First-principles data

With r2SCAN+rVV10, we obtain for Ba4Ge3S9Cl2 in P63 an average volume per atom of 28 Å^3/atom. In the lab, it shows a volume of 27.96 Å³/atom (293 K, diffraction).

Calculations on inverse spinel cobalt gallate in #74 with vdW-DF3-opt2 yield a unit-cell parameter a of 5.729 Å, a length of lattice vector b of 5.979 Å and a c-axis lattice parameter of 8.457 Å.

Calculations on alpha-cesium chloride with DFT-HSE06 yield a unit-cell parameter a of 4.175 Å. Experimentally, it has a = 4.11 Å (CsCl type).

Calculations on Ni3Sn4 in #12 with vdW-DF3-opt2 yield an E_form of -0.2 eV per atom. In the lab, it shows a formation enthalpy of -168 kJ/mol (298 K).

Calculations on ZnSnSb2 in I-42d with DFT-PBE yield an average volume per atom of 33 Å^3/atom.

Calculations on AlB2-type HfB2 in P6/mmm with HSEsol yield a modulus of elasticity in shear (isotropic) of 273 GPa, an isotropic modulus of elasticity E of 613 GPa, a polycrystalline Poisson's ratio ν of 0.122, an elastic tensor component C11 of 658 GPa, an elastic tensor component C12 of 63.4 GPa and an elastic tensor component C13 of 125 GPa. Experiment gives it a shear modulus of 236 GPa (hexagonal, average shear modulus), a Young's modulus of 500 GPa (polycrystal) and a Poisson's ratio of 0.12 (AlB2 type).

Calculations on paraelectric SbSI in Pnma with HSEsol yield an E_form of -0.3 eV per atom. Measurements on SbSI (phase not stated) find a formation enthalpy of -25.4 kcal/mol (vapour pressure measurement).

With DFT-r2SCAN, we obtain for wolframite-type magnesium tungsten oxide in #13 a cohesive energy of 6.16 eV per atom.

With CAM-B3LYP, we obtain for Br5RbSn2 in #140 (on the r2SCAN+rVV10 structure) a computed smallest direct gap of 5.93 eV. Experimentally, it has an optical gap of 3.2 eV (powder, optical spectroscopy).

Calculations on γ-CuI in F-43m (on the r2SCAN+rVV10 structure) with HSE06, changed by as much as spin-orbit coupling changes the semilocal one yield a computed band gap of 2.6 eV. In the lab, CuI (F-43m) shows a band gap of 3.12 eV (γ, zincblende, 0 K, direct).

Calculations on D019 YAl3 in P63/mmc with DFT-HSE06 yield an average volume per atom of 20 Å^3/atom.

With DFT (LDA), we obtain for AlB2-type terbium diboride an E_form of -0.6 eV per atom.

Calculations on gadolinium orthoferrite (GdFeO3) with PBE0 yield an average volume per atom of 11 Å^3/atom. Measurements on GdFeO3 (Pnma) find a volume of 11.50 Å³/atom (diffraction).

With r2SCAN+rVV10, we obtain for Cu2Y in #74 an average volume per atom of 17 Å^3/atom. Measurements on it find a volume of 18.07 Å³/atom (diffraction).

With DFT-r2SCAN, we obtain for orthorhombic LaScO3 in Pnma a unit-cell parameter a of 5.794 Å and a length of lattice vector b of 8.098 Å. As measured, LaScO3 (Pnma) has a = 5.791, b = 8.095, c = 5.68 Å (diffraction, on the paper's own axes).

Calculations on Cl5Pb2Rb in #14 with PBE+D3 yield a unit-cell parameter a of 8.997 Å, a length of lattice vector b of 7.985 Å, a c-axis lattice parameter of 12.577 Å and a lattice angle β of 90.17 deg.

With r2SCAN+D3, we obtain for zinc-blende BP in F-43m an elastic tensor component C33 of 367 GPa, an elastic tensor component C44 of 202 GPa and an elastic tensor component C66 of 202 GPa. Experimentally, it has a C44 of 160 GPa (293 K).

Calculations on TiAl3-type Pt3V with DFT-PBE (remark: in its own antiferromagnetic order) yield a net magnetization of 0.0 μB/atom. Experimentally, it has a saturation moment per atom of 0.025 μB (4.2 K, high-field magnetization to 150 kOe).

With vdW-DF2, we obtain for Heusler GaHfPd2 a unit-cell parameter a of 6.603 Å.

With revTPSS, we obtain for alpha-germanium monosulfide an average volume per atom of 20 Å^3/atom. Measurements on it find a volume of 20.54 Å³/atom (diffraction).

Calculations on Fe2Mo3O8 in #186 with LAK yield a unit-cell parameter a of 5.856 Å and a c-axis lattice parameter of 9.873 Å. Measurements on it find a = 5.773, c = 10.054 Å (hexagonal kamiokite, paramagnetic, 300 K, powder X-ray diffraction refinement).

Calculations on ε-iron monosilicide with RPBE yield an average volume per atom of 11 Å^3/atom.

Calculations on CdI2-type magnesium iodide with PBE+D3 yield a computed band gap of 3.5 eV.

Calculations on C15 Cr2Nb with MACE-MPA-0 (a learned potential that was trained on PBE), at its own relaxed structure and not DFT's yield an E_form of 0.0 eV per atom. In experiments on it, the formation enthalpy is -5 kcal/mol (298 K).

Calculations on barium yttrium tantalate (Ba2YTaO6) in #225 with BLYP yield a high-frequency dielectric constant of 4.47.

Calculations on cubic perovskite potassium nickel trifluoride with DFT-r2SCAN yield a spin moment of nickel of 1.68 μB. Experimentally, it has an ordered moment of 2.2 μB (cubic, for Ni, 4.2 K).

With DFT-HSE06, we obtain for AlC3Nb4 in #194 a bulk elastic modulus of 237 GPa.

Calculations on eulytine-type BGO with r2SCAN0 (remark: of the electrons alone, at long wavelengths) yield a real part of the refractive index of 1.93 and an optical anisotropy Δn of 0.000. In the lab, it shows a refractive index of 2.15 (298 K).

With RPBE, we obtain for KYbW (KYbW2O8) in #15 an E_form of -2.3 eV per atom.

Calculations on CaMgSi in Pnma with BEEF-vdW yield a unit-cell parameter a of 7.472 Å, a length of lattice vector b of 4.436 Å and a c-axis lattice parameter of 8.318 Å. Experiment gives CaMgSi (Pnma) a = 7.482, b = 4.432, c = 8.313 Å (on the paper's own axes).

Calculations on orthorhombic aluminum tungstate with BLYP yield an average volume per atom of 16 Å^3/atom.

With r2SCAN+D3, we obtain for STGS (Sr3Ga3TaSi2O14) in #150 a computed band gap of 4.8 eV.